First-principles data

Calculations on a two-dimensional (2D) nanosheet of β-GaS in P6₃/mmc, #194 (4 monolayers) with rev-vdW-DF2 yield an E_vac − E_VBM of 5.91 eV. Measurements on GaS (P63/mmc) find an ionisation energy of 6.5 eV (ultraviolet photoemission in ultrahigh vacuum).

Calculations on the (0001) surface plane of ilmenite MgO₃Sn (9.4 Å thick film) with DFT (PBEsol) yield an E_vac − E_VBM of 6.15 eV.

Calculations on a two-dimensional (2D) nanosheet of skippenite (Bi₂Se₂Te) (2 monolayers) with rev-vdW-DF2 yield an E_vac − E_VBM of 5.92 eV.

With r2SCAN meta-GGA, we obtain for the (110) surface plane of cubic AlSb in F4̄3m, #216 (13.2 Å thick film) an E_vac − E_VBM of 5.08 eV. Experimentally, it has an ionisation energy of 5.22 eV ((110) face).

With HSE06 hybrid DFT, we obtain for the (112̄0) surface plane of rhombohedral Al₂CTe in R3m, #160 (3.6 Å thick film) an E_vac − E_VBM of 5.50 eV.

Calculations on a two-dimensional (2D) nanosheet of alpha-SSn in Pnma, #62 (2 monolayers) with rVV10 yield an E_vac − E_VBM of 4.72 eV. In experiments on SSn (Pnma), the ionisation energy is 4.71 eV (single crystal, 300 K, XPS).

Calculations on the (010) surface of HfZrO4 in Pmmn (7.1 Å film) with HSE06@PBE yield an E_vac − E_VBM of 7.02 eV.

With HSE06@PBE, we obtain for a two-dimensional (2D) nanosheet of 2H-Te₂W (3 monolayers) an E_vac − E_VBM of 4.74 eV.

With RPBE, we obtain for the (110) surface plane of tetragonal HLi₄N in I4₁/a, #88 (5.1 Å thick film) an E_vac − E_VBM of 2.95 eV.

With HSE06@PBE, we obtain for the (100) surface plane of orthorhombic ordered Ga₀.₅Al₀.₅N in Pmn2₁, #31 (7.9 Å thick film) an E_vac − E_VBM of 6.63 eV.

Calculations on the (001) surface plane of cubic BiNaSe₂ in Fd3̄m, #227 (12.1 Å thick film) with HSE06@PBE yield an E_vac − E_VBM of 5.32 eV.

Calculations on the (110) surface plane of rock-salt MgSe in Fm3̄m, #225 (11.7 Å thick film) with LAK yield an E_vac − E_VBM of 5.33 eV.

With DFT-LDA, we obtain for a two-dimensional (2D) nanosheet of monoclinic GaTe (2 monolayers) an E_vac − E_VBM of 5.11 eV. In experiments on GaTe (C2/m), the ionisation energy is 4.95 eV.

With PBE+D3(BJ), we obtain for a two-dimensional (2D) nanosheet of monoclinic ordered In₀.₇₅Ga₀.₂₅Se in Pm, #6 (2 monolayers) (remark: doubtful) an E_vac − E_VBM of 5.51 eV.

With HSE06@PBE, we obtain for the (0001) surface of corundum-type In2O3 in R-3c (4.8 Å film) an E_vac − E_VBM of 6.78 eV. In the lab, In2O3 (Ia-3) shows an ionisation energy of 8.15 eV.

With HSE06@PBE, we obtain for the (110) surface of CsCl-type CsAu in Pm-3m (15.5 Å film) an E_vac − E_VBM of 3.90 eV. Experimentally, CsAu (Pm-3m) has an ionisation energy of 4 eV (photoemission threshold).